Simulation summary

compound	symmetry	case	theory	remark	mean atomic volume [Å³/atom]	expt.
PtSn4-type IrSn4	-	under biaxial strain of -1.2% in the (010) plane	PBEsol	-	22.4	unstrained IrSn4 (I41/acd): volume 22.66 Å³/atom (diffraction)
SeTe2	P-3m1, trigonal	-	LDA	-	27.0	-
Bi2SbTe3	P-3m1, trigonal	-3% strain applied along the [0001] axis	rev-vdW-DF2	-	33.6	-
BaH3Li	Pm-3m, cubic	-	PET-OMat-S+D3(BJ) (machine-learned potential)	-	12.3	-
ClCu3I2	Imm2, orthorhombic	-	PET-MAD-S 1.6 (machine-learned potential)	-	24.4	-
CuGe2RhSr	I-4m2, tetragonal	-	MACE-MPA-0 (machine-learned potential)	-	19.3	-
OII-HfO2	-	under biaxial strain of +1.5% in the (001) plane	r²SCAN	-	9.9	unstrained HfO2 (P21/c): volume 11.53 Å³/atom (diffraction)
BiTe	F-43m, cubic	-	GFN1-xTB (tight binding)	-	45.5	BiTe (P-3m1): volume 33.94 Å³/atom (diffraction)
Sr2MgHg3	Cm	-	PET-OMat-S (machine-learned potential)	-	29.8	-
MnNa2O8P2Pb	P-3m1, trigonal	-	PBEsol	-	12.2	-
Rb4CdZnSn2	C2/m	-	MACE-MPA-0 (machine-learned potential)	-	41.4	-
A-type O3Y2	P-3m1, trigonal	-	TM	-	13.5	O3Y2 (Ia-3): volume 14.90 Å³/atom (295 K, diffraction)
NbV5	Cmmm, orthorhombic	under biaxial strain of -1.5% in the (001) plane	r²SCAN	-	13.9	-
Cl3GeRb	Amm2, orthorhombic	-	HSE06	-	29.9	Cl3GeRb (P21/m): volume 30.86 Å³/atom (diffraction)
CuFO	C2/m, monoclinic	-	r²SCAN+D3(BJ)	doubtful	11.7	-
CoGe2OsY	I-4m2, tetragonal	-	PBEsol	-	16.5	-
Al5Ga3Rh8	R3, rhombohedral	-	r²SCAN	-	13.8	-
GeSi2	P6_222, hexagonal	-	PET-OMAD-S (machine-learned potential)	-	15.8	-
BrF2Na	R-3m, rhombohedral	-	SOGGA	-	18.2	-
Hf2S2SeTe	Cm	-	r²SCAN+D3(BJ)	-	25.5	-
LuO9Sc2Y3	P3m1, trigonal	-	MACE-MPA-0 (machine-learned potential)	-	12.8	-
Ga2LaZn4	Cmmm, orthorhombic	pressurized to 5 GPa	PBEsol	-	16.6	-
Co7MnNi2	P3m1	-	MACE-MPA-0 (machine-learned potential)	-	10.8	-
BCu2Pd6	Fm-3m, cubic	-	r²SCAN	-	13.9	-